Crystal & Symmetry & System & Method & Remark & Result & measured \\
\hline
Hf5NbRu4 & P4/mmm & (110) surface, 9.1 Å film & optB88-vdW & - & work function 4.5 eV & - \\
MoTe2 & - & sheet & LAK & - & electron affinity (EA) 3.8 eV & - \\
KAsF6 & C2/m & (010) surface, 11.5 Å film & r2SCAN+D4+SOC & - & calculated smallest direct gap 6.792 eV & - \\
tetragonal Ag3CuLa2Sn4 & No. 115 & - & HISS & - & density of states N(E) averaged over approximately E_F ± 0.4 eV 0.292 states/eV per atom & - \\
Sc4PS4 & I4/m & - & vdW-DF2 & doubtful: it includes the strain energy of another functional's geometry & E_form -1.9 eV/atom & - \\
monoclinic Cu2InPd8 & No. 12 & (100) slab, slab thickness = 13.2 Å & HSEsol & - & calculated energy gap 0.0 eV & - \\
Sc2SnZn2 & - & thin (100)-oriented layer, ≈10-Å-thick layer with the outermost Sc substituted by Hf, indices in the ordered crystal's lattice basis & HSE & - & density of states N(E) averaged over approximately E_F ± 0.2 eV 0.585 states/eV per atom & - \\
tetragonal OTeU & No. 129 & - & PBEsol+SOC & doubtful & density of states N(E) averaged over approximately E_F ± 0.4 eV 1.665 states/eV per atom; largest local magnetic moment (spin contribution) 1.470 μB; highest atom-resolved orbital moment m_L in absolute value 1.498 μB & ordered moment = 2 μB (PbFCl type, for U) \\
trigonal HfS2SnTe2 & No. 156 & neutral S-site vacancy (site 1 of 4), relative to the pure elements, supercell of 36 atoms & rVV10 & - & formation energy E_f 3.7 eV & - \\
Ga6SSe5 & - & Te substituting for Se (site 4 of 5) in a sheet, on 1 of 15 sublattice sites & r²SCAN & doubtful & electron affinity (EA) 3.7 eV & - \\
Ag5Sc6Sn & - & thin (001)-oriented layer, thickness ≈ 7 Å, indexed as {110} in the underlying cubic cell, Cu substituted for the outermost Ag & WC & - & calculated energy gap 0.0 eV & - \\
NiAgF2 & R-3m & (11-20) surface, 5.8 Å film & r²SCAN & doubtful & density of states N(E) averaged over approximately E_F ± 0.2 eV 0.465 states/eV per atom; near-E_F spin polarization -70.14 % & - \\
orthorhombic La2Te3 & No. 70 & - & PET-OMat-S+D3(BJ) (machine-learned potential) & - & E_form -1.5 eV/atom & La2Te3 (I-43d): formation enthalpy = -784.9 kJ/mol \\
tetragonal Hf2N4NbZr & No. 119 & (100) slab, slab thickness = 4.5 Å & GGA-PBEsol & - & surface energy per unit area 1.6 J/m^2 & - \\
orthorhombic Co2MoNbSi2 & No. 31 & - & r²SCAN & - & volume 13 Å³ per atom & - \\
orthorhombic Ca2Pb4S3Se3 & No. 47 & - & r2SCAN-L & - & calculated energy gap 1.4 eV & - \\
Sr2Au4Zn3Ga & C222 & - & GGA-PBEsol & - & lattice parameter a 6.443 Å; lattice parameter b 6.478 Å; unit-cell parameter c 9.975 Å & - \\
tetragonal Pd4Si2Sr & No. 136 & (001) slab, slab thickness = 5.6 Å & PET-OMAD-S (machine-learned potential) & - & surface energy per unit area 1.5 J/m^2 & - \\
monoclinic Ga3In3STe5 & No. 8 & 2D slab, 1 monolayer & r2SCAN+D4 & - & calculated smallest direct gap 1.509 eV & - \\
monoclinic Ga4In4SSeTe6 & No. 6 & - & PET-MAD-S 1.6 (machine-learned potential) & - & volume 26 Å³ per atom & - \\
ZrTaIr2 & P4/mmm & Ru substituting for Ir, 1 in 16 & AM05 & doubtful: it includes the strain energy of another functional's geometry & energy of substitution 0.6 eV & - \\
trigonal Bi2CaO6 & No. 162 & - & mTASK & - & electron effective mass m* 0.53 m0 & - \\
monoclinic Ge3Sn & No. 5 & (100) slab, 10.4 Å thick hydrogen-passivated film & HISS & doubtful: this k-mesh is coarse for a metal & electron affinity (EA) 3.4 eV & - \\
NbPtSi & Pnma & - & r²SCAN & - & lattice parameter a 6.463 Å; lattice parameter b 3.819 Å; unit-cell parameter c 7.385 Å; D_calc 11.52 g/cm³; mean nearest-neighbour (NN) spacing 2.486 Å; mean nearest-neighbour (NN) distance of niobium for a coordination number of 13 2.902 Å & a = 6.411, b = 3.817, c = 7.356 Å (powder XRD, on the paper's own axes) \\
MgTiF6 & R-3 & Sb substituting for Ti, 1 in 4 & optPBE-vdW & - & calculated largest energy gap near the Fermi level 3.408 eV; calculated gap between the highest occupied and lowest unoccupied levels 0.323 eV & - \\
PdGeBi & C2/m & - & GGA-PBEsol & - & density of states N(E) averaged over approximately E_F ± 0.2 eV 0.347 states/eV per atom & - \\
orthorhombic Cd3O8Sn2Zn & No. 44 & Sb substituting for Sn, on 1 of 4 sublattice sites & HSE & - & calculated largest energy gap near the Fermi level 1.609 eV; calculated gap between the highest occupied and lowest unoccupied levels 0.000 eV & - \\
tetragonal Al2CdIn5Sb8 & No. 81 & middle pair & HSE & - & calculated largest energy gap near the Fermi level 0.684 eV; calculated gap between the highest occupied and lowest unoccupied levels 0.000 eV & - \\
orthorhombic Al2BaPt & No. 63 & neutral Ba-site vacancy, relative to the pure elements, supercell of 32 atoms & MS-B86bl & doubtful: it includes the strain energy of another functional's geometry & formation energy E_f 2.4 eV & - \\
PdCu4 & C2/m & - & vdW-DF3-opt1 & - & density of states N(E) averaged over approximately E_F ± 0.4 eV 0.325 states/eV per atom & - \\
cubic AlCu12Li3 & No. 229 & - & r²SCAN & - & D_calc 7.177 g/cm³; mean nearest-neighbour (NN) spacing 2.547 Å; lattice parameter a 7.211 Å; mean nearest-neighbour (NN) distance of lithium for a coordination number of 12 2.548 Å; mean nearest-neighbour (NN) distance of aluminum for a coordination number of 12 2.553 Å & - \\
B19 TiPd & Pmma & Zr substituting for Ti, 1 in 16 & PET-MAD-S 1.6 (machine-learned potential) & - & energy of substitution 0.0 eV & - \\